Calculated properties

ordered NaSe0.5S0.5 (No. 187)
functional: DFT-r2SCAN
EFG tensor eigenvalue Vzz for Se: 62.9 ×10²¹ V/m²
Se-site field-gradient asymmetry parameter: 0.00
EFG tensor eigenvalue Vzz for S: 27.8 ×10²¹ V/m²
S-site field-gradient asymmetry parameter: 0.00
size of the S NMR quadrupolar coupling CQ: 46.7 MHz
highest ν_NQR(S): 23.4 MHz

Na4ZnU3N8 (R-3m)
functional: DFT-r2SCAN
average Bader charge of Na: 0.85 e
average Bader charge of Zn: 1.14 e
average Bader charge of U: 2.48 e
average Bader charge of N: -1.50 e

Sn3TiLa (No. 194)
functional: DFT-r2SCAN
DOS at the Fermi level (SOC included): 0.29 per eV per atom

NiSr2TeO6 (No. 14)
functional: r²SCAN+U
atomic volume: 12.4 Å³/atom
observed: NiSr2TeO6 (C2/m): volume 12.34 Å³/atom (diffraction)

ordered Ga0.5Al1.5O3 (No. 2)
functional: r²SCAN shifted to the HSE06 gap
refractive index at 589 nm for light polarized nearly perpendicular to the ab plane: 1.73
index of refraction at 589 nm along a principal axis tilted 4° from b: 1.74
refractive index at 589 nm nearly normal to the bc plane: 1.74

Ti2LaBaO6 (No. 123)
functional: r²SCAN+U
ε′(633 nm): 3.2
imaginary relative permittivity (2nk) at 633 nm: 0.55

ordered Rb0.5Na0.5N2 (No. 141)
functional: DFT-r2SCAN
lightness (L*): 73
CIELAB a* (+ red, − green): 7
CIE b*: 102
chroma C*: 102

Co6Y12Te (No. 204)
functional: DFT-r2SCAN
number of electrons in occupied 5p states per Te atom: 4.6
occupied Te 5p band centre relative to EF: -4.38 eV